DFT results

crystal, space group, case, functional, remark, result, experiment
CoSb2O6, P-31m, -, r2SCAN+U, -, density 6.32 g/cm³; energy above competing phases 82 meV/atom, -
Ni3Mg2O8, "C2/m, monoclinic", Co_Ni center, "the study of a defect (r2SCAN, along one configuration coordinate)", -, room-temperature width of the acceptor's emission band 0.22 eV, -
Zn2SiO4 phase III, -, -, G0W0 from r2SCAN, -, "theoretical excess of the least direct gap over the band gap by G0W0, before the exciton 0.00 eV", -
Na2FeF5, C2/c, (110) surface, DFT (r2SCAN), -, surface energy 0.4 J/m², -
Cd2MgTe3, "Cc, monoclinic", Fe_i center, "the study of a defect (r2SCAN+rVV10, against HSE06's band edges)", -, "defect's formation energy in mid-gap, under the growth that favours it 2.14 eV; interstitial's formation energy in mid-gap, from its element 2.14 eV", -
Ir2Ge3, "P63/mmc, hexagonal", -, DFT (r2SCAN), -, shear modulus 58 GPa; Young's modulus 156 GPa, -
In2MgCu2S5, "Cm, monoclinic", -, DD-r2SCANH with spin-orbit coupling, -, excess of the least direct gap over the band gap by DD-r2SCANH 0.00 eV, -
PbPdY, "F-43m, cubic", -, DFT (r2SCAN), -, mean surface energy of the equilibrium shape 1.081 J/m²; flatness of the equilibrium shape 1; elongation of the equilibrium shape 1; sphericity of the equilibrium shape 0.97; formation energy of a 5 nm particle -0.581 eV per atom, -
SrSCl, "Cmce, orthorhombic", -, DFT (r2SCAN), -, density 3.27 g/cm³; energy above competing phases 83 meV/atom; cohesive energy 4.18 eV/atom, -
LuNbC2, R-3m, (10-14) surface, DFT (r2SCAN), -, surface energy 1.5 J/m², -
delafossite CuAlO2, R-3m, -, DFT (r2SCAN), -, electronic permittivity by r2SCAN 5.25, "electronic permittivity = 5.1 (single crystal, in the basal plane, fit to refractive-index dispersion from interference fringes)"
In2PbK2O6(001), "C2/m, monoclinic", -, DFT (r2SCAN), may be polar, surface energy 1.5 J/m², -